## GeSi7 (R-3m), +2.4% biaxial strain in the (0001) plane
vdW-DF3-opt2 results
average volume per atom: 23.1 A^3/atom

## Ba3Te2O9 (R-3m)
PET-OMat-S (machine-learned potential) results
elastic constant C44: 38.17 GPa
Poisson's ratio (Voigt–Reuss–Hill average): 0.257
polycrystalline longitudinal elastic wave velocity v_l: 4.752 km/s
v_t (polycrystal): 2.719 km/s
Debye temperature (elastic): 362.9 K

## Zn3Be2SSe4 (I-4m2)
optPBE-vdW results
orientationally averaged effective hole mass (harmonic average): 0.356 m₀
G_VRH: 34.10 GPa
VRH-averaged elastic modulus E: 87.04 GPa
elastic constant C11: 116.0 GPa
elastic constant C12: 27.24 GPa

## TaVSi2As2 (P4mm), +2.4% biaxial strain in the (110) plane
HSE06 results
average volume per atom: 15.6 A^3/atom

## scheelite-type potassium pertechnetate, under biaxial strain of +0.8% in the (001) plane
LDA results
theoretical minimum direct band gap: 3.412 eV

## WTi4C4N (R-3m)
AM05 results
theoretical bandgap: 0.00 eV

## BaCa2ZnSi2O8 (P-3m1)
r²SCAN results
ρ_calc: 4.420 g cm⁻³
mean nearest-neighbor separation: 1.824 angstrom
unit-cell parameter a: 5.461 angstrom
cell length c: 6.794 angstrom
average Zn-site bond length (6 nearest neighbors): 2.065 angstrom

## Hg2STe (I-42d)
Stillinger-Weber (force field) results
G_VRH: 16.74 GPa
VRH-averaged elastic modulus E: 45.35 GPa
elastic constant C11: 69.30 GPa
elastic constant C12: 45.45 GPa
elastic constant C13: 42.70 GPa
elastic constant C33: 67.49 GPa

## Zn4CdMgTe6 (Cm)
vdW-DF-C09 results
effective mass of electrons: 0.09 m₀

## Sn4AgAuPd2 (P-3m1)
HSE06 results
theoretical bandgap: 0.00 eV

## Cu5Ru3Ti8 (P4mm)
GGA-PBEsol results
bulk modulus K: 162 GPa

## CuLuO3 (Pm-3m)
PBEsol+DMFT results
maximum dynamically screened moment of a d shell in the paramagnetic state: 0.085 Bohr magnetons
largest instantaneous d-electron local moment: 0.953 Bohr magnetons
quasi-particle mass in units of the bare band mass: 1.296

## Mg7S5Se2 (R-3m), under biaxial strain of -2.4% in the (0001) plane
HSE06 results
lattice strain Δd/d_0 of the (0001) planes: 1.297 %

## Mg2ZnSe2Te (Cmc21)
HSE06 results
ρ_calc: 4.047 g cm⁻³
mean nearest-neighbor separation: 2.545 angstrom
unit-cell parameter a: 12.72 angstrom
unit cell dimension b: 7.396 angstrom
cell length c: 6.970 angstrom
average Zn-site bond length (4 nearest neighbors): 2.570 angstrom

## Ti2CSi MAX phase
LDA results
remark: doubtful
density of states within about 0.2 eV of the Fermi energy: 0.379 states/eV per atom

## mercury chromite (HgCr2O4) (I4_1/amd), under biaxial strain of -1% in the (100) plane
r²SCAN results
average volume per atom: 11.6 A^3/atom
observed: unstrained HgCr2O4 (Fd-3m): volume 11.53 Å³/atom (293 K, diffraction)